When CoRu3Si4 (space group Pm, no. 6) (same cell size and shape as CoNi3Si4) is calculated with r2SCAN, the density of electronic states g(E) within roughly 0.2 eV on either side of the Fermi level is 0.569 states/eV per atom.
In the lab, unstrained AlLaO3 (R-3c) shows a band gap of 5.6 eV (single crystal, optical measurement). When cubic AlLaO3 (space group Pm-3m, no. 221) (+2.25% [001]/[110] shear strain) is calculated with GW (G₀W₀@PBEsol), the calculated minimum direct band gap is 4.934 eV.
We ran SevenNet-0 (machine-learned potential) on BGaSb2 (space group R3m, no. 160) and found that its frequency of the lowest Γ-point optical mode (negative values denote imaginary frequencies) is 61.95 cm-1.
When AlGePd2 (space group C222, no. 21) is calculated with LDA (remark: doubtful: it includes the strain energy of another functional's geometry), the ΔE_f is -0.44 eV atom⁻¹.
When O4SiZr (space group P2, no. 3) (same cell size and shape as TiSiO4) is calculated with PBEsol, the avg. NN distance r_NN is 1.712 Å and the average Zr-site bond length (4 nearest neighbors) is 1.960 Å.
When GePdRuSi (space group P21, no. 4) is calculated with r2SCAN, the ΔE_f is -0.40 eV atom⁻¹.
We ran r2SCAN on Al7NiPt2Ru4 (space group P4mm, no. 99) (under 8 GPa pressure) and found that its (V − V_0)/V_0 is -3.452 %.
When SiGe (space group R-3m) (+1.5% uniaxial strain along [0001]) is calculated with LDA, the volume per atom is 21.1 Å^3/atom.
We ran MACE-MPA-0 (machine-learned potential) on scheelite-type NaO4Re (ε_biax = +3.6% in the (001) plane) and found that its volume per atom is 16.0 Å^3/atom.
We ran rev-vdW-DF2 on BaN2Si (space group P-6m2, no. 187) and found that its density of electronic states g(E) within roughly 0.2 eV on either side of the Fermi level is 0.437 states/eV per atom and its mean Fermi velocity ⟨v_F⟩ is 5.609 10⁵ m/s.
We ran WC on CGeHf2 (space group Imm2, no. 44) (same cell size and shape as Hf2CSi) and found that its density of electronic states g(E) within roughly 0.2 eV on either side of the Fermi level is 0.656 states/eV per atom and its mean Fermi velocity ⟨v_F⟩ is 3.547 10⁵ m/s.
Measurements on AsB (zinc blende, F-43m) find a bulk modulus of 148 GPa. We ran PBEsol on wurtzite AsB (space group P63mc, no. 186) and found that its K_0 is 141 GPa.